DFT results

compound, space group, case, measured, functional, remark, result
Cu2GaVSe4, I-4, -, -, r²SCAN, -, largest spin moment on one atom 1.776 μB
Al₉Co₃Sc, "R32, no. 155", -, -, PBE, -, largest spin moment on one atom 0.000 μB
GdLaO₆V₂, "P4/mmm, no. 123", -, -, vdW-DF-cx+U, not the ground state, largest spin moment on one atom 6.907 μB
Mn₂S₄Sn, "Cmmm, no. 65", +2.4% biaxial strain in the (001) plane, -, r²SCAN, -, largest spin moment on one atom 4.330 μB
La2NiSnO6, P21/c, spins ferromagnetic, -, r2SCAN+rVV10, -, largest spin moment on one atom 1.653 μB
EuPdPtAs2, P4/nmm, +1.5% biaxial strain in the (001) plane, -, PBE, -, "largest spin moment on one atom 6.497 μB; energy relative to the unstrained cell 2.278 meV/atom; mean in-plane stress, positive in tension 1.336 GPa"
hexagonal gadolinium(III) oxide, "P-3m1, no. 164", -, -, r2SCANh, -, largest spin moment on one atom 6.779 μB
ClMn₂P, "Cm, no. 8", -, -, PBE, -, largest spin moment on one atom 3.627 μB
rhombohedral Fe₂O₁₂S₃, -, +1% biaxial strain in the (0001) plane, "Fe2O12S3 (monoclinic, P21/c): ordered moment = 4.52 μB (for Fe, 4.2 K, both Fe sites constrained equal, powder neutron diffraction)", PBEsol, -, "largest spin moment on one atom 4.048 μB; energy relative to the unstrained cell 0.273 meV/atom; mean in-plane stress, positive in tension 0.613 GPa"
CoSbZr, "F-43m, no. 216", on the lattice of ZrCoBi, -, TASK, -, largest spin moment on one atom 0.000 μB
CrInO₃, "R3c, no. 161", +2% biaxial strain in the (10-10) plane, "CrInO3 (Pnma): ordered moment = 2.5 μB (for Cr, at 1.5 K, by neutron diffraction, on a polycrystal)", r2SCAN+rVV10, -, largest spin moment on one atom 2.900 μB
Ag₂AlF₇Fe, "Imma, no. 74", -, -, r²SCAN, -, largest spin moment on one atom 3.740 μB
CdCl₄Ni, "C2/m, no. 12", -2.4% uniaxial strain along [010], -, rVV10, -, "largest spin moment on one atom 1.493 μB; energy relative to the unstrained cell 2.584 meV/atom; uniaxial stress, positive in tension -1.550 GPa"
Cd2MnTe3, Cm, +3% uniaxial strain along [010], -, LDA, -, largest spin moment on one atom 4.564 μB
Br₆CrFe, -, "2D form, +0.8% biaxial strain in its plane", -, PBE, not the ground state, "largest spin moment on one atom 3.802 μB; energy relative to the unstrained cell 0.698 meV/atom; mean in-plane stress, positive in tension 0.275 N/m"
CoCs₂F₁₀Fe₃, "P-1, no. 2", -, -, r²SCAN, -, largest spin moment on one atom 3.690 μB
manganese disulphide, "Pnnm, no. 58", "+1.5% uniaxial strain along [100], other dimensions held", "unstrained MnS2 (pyrite, Pa-3): ordered moment = 5 μB (for Mn)", PBE, -, largest spin moment on one atom 1.328 μB
Ca₃O₆RhV, "R-3c, no. 167", -, -, PBE+U, -, largest spin moment on one atom 1.890 μB
CoFeLi₂O₄, "R-3m, no. 166", -, -, AM05, "doubtful: the cells may be in different spin or electronic states, so their differences needn't come from the stated change", largest spin moment on one atom 0.938 μB
Cd₂MnSeTe₂, "Imm2, no. 44", "-3% biaxial strain in the (001) plane, other dimensions held", -, HSE06, -, largest spin moment on one atom 4.435 μB
Mn₅Rb₂Sb₄, "Cmcm, no. 63", -, -, PBE, -, largest spin moment on one atom 3.870 μB
CoO₃RbSr, "Cmce, no. 64", -, -, r²SCAN, -, largest spin moment on one atom 2.810 μB
FeNiTi2O6, R3, -, -, PBE+U, -, largest spin moment on one atom 3.412 μB
GeRhSnTe₆V, -, 2D form, -, HSE06, -, largest spin moment on one atom 2.012 μB
Bi₂FeO₆Sc, "R3, no. 146", +0.5% biaxial strain in the (0001) plane, -, PBE+U, -, largest spin moment on one atom 4.235 μB
Co2TiWO8, Amm2, -, -, r2SCAN+rVV10, not the ground state, largest spin moment on one atom 2.818 μB
CaCoO₆Si₂, "C2/c, no. 15", -, "ordered moment = 3.3 μB (for Co, give or take 0.15, by neutron diffraction, on a powder)", PBEsol, -, largest spin moment on one atom 2.604 μB
F₆MnRbTl, "Imma, no. 74", -, -, PBE+U, -, largest spin moment on one atom 4.630 μB
Cr₂CuS₄Sc, "P4/mmm, no. 123", at 2.5 GPa, -, PBE, -, largest spin moment on one atom 0.858 μB
Fe₅O₈Ti, "R-3m, no. 166", -, -, PBE, not the ground state, largest spin moment on one atom 3.806 μB
AuF₄Fe, "I4/mcm, no. 140", -, -, PBE+U, -, largest spin moment on one atom 4.390 μB
Bi₂O₆SrTi, "P4/mmm, no. 123", -, -, HSE06, -, largest spin moment on one atom 1.810 μB